r2SCAN+rVV10 gives mercury(II) selenide [I4/m] a volume of 31.2 Å³/atom. Experimentally, HgSe (F-43m) has a volume of 28.15 Å³/atom (diffraction).